Computed values

V₂Ir₃Al (#123) was studied in BEEF-vdW, where its density of states within about 0.4 eV of the Fermi energy equals 0.815 states/eV per atom.

Within DFT-LDA, AgAu3Sn (C2/c) is found to have a density of states within about 0.4 eV of the Fermi energy of 0.273 states/eV per atom.

Within OFR2, a neutral H interstitial in MgAg2Cu (I-4m2) (36-atom cell) is found to have a density of states within about 0.4 eV of the Fermi energy of 0.281 states/eV per atom.

Within HSE06+D3(BJ), ZrIBr2 (Cmcm) is found to have a density of states within about 0.4 eV of the Fermi energy of 0.169 states/eV per atom.

Within rVV10, A15 Nb3Si (Pm-3n) is found to have a density of states within about 0.4 eV of the Fermi energy of 1.128 states/eV per atom.

Within AM05, Ti₂Pt₂NiCuZn₂ (#115) is found to have a density of states within about 0.4 eV of the Fermi energy of 0.721 states/eV per atom.

Within r2SCAN meta-GGA, Sn_Tl (site 2 of 2) in CoTl₂GeO₆ (#146) (1/8 substitution) is found to have a density of states within about 0.4 eV of the Fermi energy of 0.063 states/eV per atom, a near-EF spin polarization of -19.86 %, a net spin magnetic moment per cell of 11.92 μB and a largest single-site spin moment (m_max) of 2.630 μB.

Neutral Oᵢ in SrPt₃ (#166) (periodic cell with 36 atoms) was studied in MS-PBEl, where its density of states within about 0.4 eV of the Fermi energy equals 0.549 states/eV per atom.

Within r2SCAN+SOC, Se_Te in ZrInTe (#129) (1/8 substitution) is found to have a density of states within about 0.4 eV of the Fermi energy of 0.516 states/eV per atom.

SnSi₅C₂Ge₄ (#1) was studied in HSE06 hybrid DFT, where its density of states within about 0.4 eV of the Fermi energy equals 0.137 states/eV per atom.

Experimentally, Ni (Fm-3m) has an ordered moment of 0.6 μB (for Ni, reduced to saturation at 0 K). hcp nickel (#194) was studied in WC, where its density of states within about 0.4 eV of the Fermi energy equals 1.667 states/eV per atom, its near-EF spin polarization equals -67.85 % and its largest single-site spin moment (m_max) equals 0.639 μB.

Within vdW-DF3-opt2, Sc₃ZrO (#221) is found to have a density of states within about 0.4 eV of the Fermi energy of 1.280 states/eV per atom.

Ru3Pt4NiAl4 (Cm) was studied in rMS-RPBEl, where its density of states within about 0.4 eV of the Fermi energy equals 0.722 states/eV per atom.

Within HSE06 hybrid DFT, W3RhB3 (Cmcm) is found to have a density of states within about 0.4 eV of the Fermi energy of 0.317 states/eV per atom.

BaPdCuSb2 (P4/nmm) was studied in r2SCAN meta-GGA, where its density of states within about 0.4 eV of the Fermi energy equals 0.383 states/eV per atom.

Cd substituting for In (next to 4 As) in In4AlN2As3 (Cm) (1 in 12) was studied in GAM, where its density of states within about 0.4 eV of the Fermi energy equals 0.165 states/eV per atom.

Pd₁₄ZnAl (#123) was studied in r2SCAN meta-GGA, where its density of states within about 0.4 eV of the Fermi energy equals 1.047 states/eV per atom.

Within BEEF-vdW, Sr₂Ir₄ZnSn₃ (#115) is found to have a density of states within about 0.4 eV of the Fermi energy of 0.424 states/eV per atom.

Within HISS, Cl_Se (site 2 of 2) in In₅Se₆ (#12) (dopant: Cl, 16.7%) is found to have a density of states within about 0.4 eV of the Fermi energy of 0.002 states/eV per atom.

YRu₂Zn₂C (#123) was studied in HSE06 hybrid DFT, where its density of states within about 0.4 eV of the Fermi energy equals 0.340 states/eV per atom.

F_N in NaCl-type manganese mononitride (1/16 substitution) was studied in r2SCAN meta-GGA (remark: not the ground state), where its density of states within about 0.4 eV of the Fermi energy equals 0.382 states/eV per atom, its near-EF spin polarization equals 41.09 %, its net spin magnetic moment per cell equals 60.72 μB and its largest single-site spin moment (m_max) equals 3.555 μB.

Within SCAN+rVV10, a neutral Te vacancy in PdBiTe (P213) (24-atom cell) is found to have a density of states within about 0.4 eV of the Fermi energy of 0.444 states/eV per atom.

Within v2-sregTM, RhCo (#156) is found to have a density of states within about 0.4 eV of the Fermi energy of 1.207 states/eV per atom, a near-EF spin polarization of -22.69 % and a largest single-site spin moment (m_max) of 1.989 μB.

Within rSCAN, neutral Mg_Si in magnesium silicide (#129) (periodic cell with 24 atoms) (remark: doubtful) is found to have a density of states within about 0.4 eV of the Fermi energy of 0.296 states/eV per atom.